First-principles data

Within TM, gallium aluminum selenide (GaAlSe3) in Cmc2_1 (remark: doubtful: it includes the strain energy of another functional's geometry) is found to have a heat of formation of -0.72 eV per atom.
HgCd5S3Se3 in Cm was studied in r2SCAN meta-GGA, where its a-axis length equals 15.70 Å, its unit-cell parameter b equals 4.257 Å and its lattice parameter c equals 10.12 Å.
manganese nickel silicide (MnNi4Si6) in I-42m was studied in r²SCAN+rVV10, where its net spin moment equals 0.36 μB/atom.
Within MS-B86bl, NbW3Se6Te2 in P3m1 is found to have an electronic density of states near the Fermi level (within about 0.4 eV) of 0.259 states/eV per atom.
The (11-20) surface plane of mercury zinc sulfide (HgZn2S3) in R3m (7.8 Å film) was studied in HSE06 hybrid DFT, where its EA equals 3.88 eV.
Zn_Sn (site 3 of 3) in Au-In-Sn compound Au5InSn6 in P-3m1 (1 in 18) was studied in PET-OMat-S (machine-learned potential), where its ΔE_sub equals 0.18 eV.
Within HSE06 hybrid DFT, the (10-10) surface of Ti5In in P-62m (8.7 Å film) is found to have an E_vac − EF of 2.99 eV.
A (100) film of YNi2Sb2 (about 9 Å thick (on the ordered crystal's own axes)) was studied in HSEsol, where its electronic density of states near the Fermi level (within about 0.2 eV) equals 0.364 states/eV per atom.
Within SG4, Cl substituting for Se (next to 1 Pb and 5 Sn) in PbSnSe2 in P4/nmm (12.5% Cl) is found to have a computed HOMO-LUMO gap of 0.000 eV.
Ni substituting for Fe (site 4 of 5) in Fe5Co3B4 in Cm (1 in 15) was studied in r²SCAN+rVV10 (remark: doubtful: it includes the strain energy of another functional's geometry), where its ΔE_sub equals -0.03 eV.
Within DFT-LDA, the (100) surface of CaTi2Ga4 in I4/mmm (6.8 Å film) is found to have an electronic density of states near the Fermi level (within about 0.2 eV) of 0.817 states/eV per atom.
AuMn4C2As in P-6m2 was studied in r2SCAN meta-GGA, where its a-axis length equals 2.990 Å and its lattice parameter c equals 12.21 Å.
Within r²SCAN-L, the Ba-Sr-Ta-Ir compound Ba3SrTa4Ir4 in I4mm (remark: doubtful: it includes the strain energy of another functional's geometry) is found to have a ΔE_mix vs. P4/nmm SrTaIr and P4/nmm BaTaIr of 1.623 meV per atom.
Ru substituting for Sn in α-PbO2-type SnO2 in Pbcn (1 in 8) was studied in mBEEF, where its cell spin magnetic moment equals 2 μ_B.
Within mBEEF, Nb substituting for Ta in TaIr in I41/amd (1 in 18) is found to have an electronic density of states near the Fermi level (within about 0.4 eV) of 0.559 states/eV per atom.
Within TM, the (11-20) surface of CsAuF6 in R-3m (4.0 Å film) is found to have an EA of 5.74 eV.
The (001) surface plane of Mg-Pd compound MgPd2 in Pnma (12.2 Å film) was studied in MGGAC, where its E_vac − EF equals 4.15 eV.
Within r²SCAN+rVV10, clinopyroxene CoGeO3 is found to have a net spin moment of 0.60 μB/atom.
Within r²SCAN+rVV10, K3NiO2 in P42/mnm is found to have a V/N of 20.6 Å³/atom. Measurements on K3NiO2 (P41212) find a volume of 21.34 Å³/atom (diffraction).
The (100) surface plane of La-Pd-In compound La2Pd2In in P4/mbm (7.8 Å film) was studied in DFT (PBEsol), where its surface energy equals 1.27 J m-2.
The (100) surface plane of Ca-Pd compound Ca2Pd3 in P4/mbm (3.5 Å film) was studied in r2SCAN meta-GGA (remark: doubtful), where its E_vac − EF equals 3.04 eV.
Within HISS, the La-Cu-Al compound La2CuAl3 in P6_3/mmc is found to have an electronic density of states near the Fermi level (within about 0.4 eV) of 0.415 states/eV per atom.
The (100) surface of Fe8Al2Si in C2/m (5.0 Å film) was studied in DFT-LDA, where its computed band-gap energy equals 0.00 eV.
The (001) surface plane of Au-Ag-Cu compound Au6Ag5Cu in Immm (12.1 Å film) was studied in HSE12s (remark: doubtful: it includes the strain energy of another functional's geometry), where its surface energy equals 0.87 J m-2.
The (010) surface of Sr5Si4 in C2/m (4.8 Å film) was studied in HISS (remark: doubtful: it includes the strain energy of another functional's geometry), where its surface energy equals 0.67 J m-2.
The (110) surface of Fe3Co2 in P4/mmm (7.9 Å film) was studied in HSE06 hybrid DFT, where its E_vac − EF equals 4.80 eV.
barium nickel silicide (BaNi2Si) in R-3m was studied in DFT (PBEsol), where its c13 equals 36.50 GPa, its c33 equals 121.5 GPa, its c44 equals 11.85 GPa, its Poisson's ratio (Voigt–Reuss–Hill average) equals 0.336, its longitudinal sound velocity vl (polycrystalline) equals 4.347 km/s and its S-wave velocity of the polycrystalline material equals 2.163 km/s.
Within r²SCAN+SOC, Pd_Au (next to 3 Au) in barium gold germanide (Ba2Au3Ge) in Pmm2 (8.33% Pd) is found to have an electronic density of states near the Fermi level (within about 0.4 eV) of 0.505 states/eV per atom.
Pb_In (site 2 of 2) in ordered In0.75Ga0.25As in Pmm2 (1 in 12) was studied in optB88-vdW, where its computed HOMO-LUMO gap equals 0.000 eV.
Within TM, Mn_i^0 in Ba2PoMnO6 in Fm-3m (40-atom cell) (remark: not the ground state; doubtful: the moment doesn't fit the electron count, so bands are partly filled on this k-mesh) is found to have a cell spin magnetic moment of 17.74 μ_B and a largest on-site spin moment of 3.536 μ_B.
Within r2SCAN meta-GGA, an orthorhombic PdTi martensite(100) slab (9.1 Å film) is found to have an electronic density of states near the Fermi level (within about 0.2 eV) of 1.285 states/eV per atom.
Within r²SCAN+D4, La_Ba in Ba-Sr-Au compound Ba2SrAu in P4/mmm (1 in 16) is found to have an electronic density of states near the Fermi level (within about 0.4 eV) of 0.985 states/eV per atom.